According to r2SCAN, LaMnCuGe2 (space group I-4m2, No. 119) has an atomic volume of 18.9 A^3/atom.
According to PBE, rock-salt VN (space group Fm-3m, No. 225) has an atomic volume of 8.7 A^3/atom. Measurements on it find a volume of 8.82 Å³/atom (293 K, diffraction).
At the r2SCAN level, Ag2ZnSnS4 (space group I-4) shows an atomic volume of 23.0 A^3/atom.
At the r2SCAN level, Sc4Be3Ge4 (space group R3m, No. 160) shows an atomic volume of 16.5 A^3/atom.
According to r²SCAN+D4, SbTe5SI3 (space group P21/m) has an atomic volume of 37.1 A^3/atom.
At the r2SCAN level, CuNbS3 (space group Pnma, No. 62) shows an atomic volume of 21.3 A^3/atom.
According to PBE, TiTa2V6 (space group I41/amd, No. 141) has an atomic volume of 15.0 A^3/atom.
At the r2SCAN level, Ni8Rh3Pd2H5 (space group C2/m, No. 12) shows an atomic volume of 9.5 A^3/atom.
According to r2SCAN, EuZnAlO4 (space group R3m, No. 160) has an atomic volume of 12.3 A^3/atom.
According to PBE, Sc2HfCo2 (space group I4/mmm) has an atomic volume of 17.8 A^3/atom.
According to r²SCAN+U, LiFe2F7 (space group I212121, No. 24) has an atomic volume of 13.5 A^3/atom.
According to r2SCAN, double perovskite LiBa2ReO6 (space group Fm-3m, No. 225) has an atomic volume of 13.4 A^3/atom.
According to r²SCAN+rVV10, TlMn3GaO8 (space group R-3m) has an atomic volume of 14.6 A^3/atom.
At the r2SCAN level, YAgGa (space group C2/m) shows an atomic volume of 21.0 A^3/atom.
According to r2SCAN, Hf4Co2In4Sn (space group P2/m, No. 10) has an atomic volume of 19.9 A^3/atom.
At the r2SCAN level, wurtzite InN (space group P63mc) shows an atomic volume of 15.7 A^3/atom. Experiment gives it a volume of 15.39 Å³/atom (diffraction).
According to r2SCAN, LiAuO2 (space group P42/mmc, No. 131) has an atomic volume of 11.7 A^3/atom.
At the PBEsol level, LaNi2Ge2 (space group I4/mmm, No. 139) shows an atomic volume of 16.9 A^3/atom.
At the r²SCAN+U level, CoO (space group Pbca, No. 61) shows an atomic volume of 12.5 A^3/atom. Experimentally, CoO (Fm-3m) has a volume of 9.71 Å³/atom (diffraction).
At the r2SCAN level, ScAsS (space group P4/nmm, No. 129) shows an atomic volume of 18.2 A^3/atom.
According to r2SCAN, RbKFe2S4 (space group C2, No. 5) has an atomic volume of 26.1 A^3/atom.
According to r²SCAN+rVV10, ZrBrCl (space group C2/m, No. 12) has an atomic volume of 23.9 A^3/atom.
According to PBE, Ta3Co (space group I-42m) has an atomic volume of 16.4 A^3/atom.
According to r2SCAN, Au3Cd (space group Pm-3n) (no spin) has an atomic volume of 18.7 A^3/atom. As measured, Au3Cd (P4/mmm) has a volume of 17.46 Å³/atom (diffraction).